Calculated properties

V3Br7Cl (P3m1)
functional: r2SCAN+U+rVV10
formation energy from the elements: -1.13 eV/atom

Sr2CoC4 (P-1)
functional: r2SCAN
formation energy from the elements: -0.02 eV/atom

Sc3TeSe (P21/m)
functional: r2SCAN
formation energy from the elements: -1.20 eV/atom

Sr2SnS3 (Immm)
functional: r2SCAN+rVV10
formation energy from the elements: -1.78 eV/atom

Pd3InSb8 (R-3)
functional: r2SCAN+rVV10
formation energy from the elements: -0.24 eV/atom

RbInGa2Br8 (P-3)
functional: r2SCAN+rVV10
formation energy from the elements: -1.11 eV/atom

Ba6NiPd2Au (R3)
functional: r2SCAN
formation energy from the elements: -0.34 eV/atom

GdMgZn2 (Fm-3m)
functional: r2SCAN
formation energy from the elements: -0.34 eV/atom

Ac3I2O10 (I4/mmm)
functional: r2SCAN
formation energy from the elements: -2.15 eV/atom

CaMn6Ge6 (P6/mmm)
functional: r2SCAN
formation energy from the elements: -0.20 eV/atom

TiCu4 (Pnma)
functional: r2SCAN
formation energy from the elements: -0.09 eV/atom
lab value: formation enthalpy -27.65 kJ/mol (calorimetry)

Cs3Dy2US6 (C2/m)
functional: r2SCAN+rVV10
formation energy from the elements: -2.03 eV/atom

SrPt4ZnSb (R-3)
functional: r2SCAN
formation energy from the elements: -0.71 eV/atom

Pd3Au4Zn4 (Immm)
functional: r2SCAN
formation energy from the elements: -0.36 eV/atom

EuMg2Bi2 (P-3m1)
functional: r2SCAN+rVV10
formation energy from the elements: -0.72 eV/atom

Np3HfZr2N6 (C2/m)
functional: r2SCAN
formation energy from the elements: -1.80 eV/atom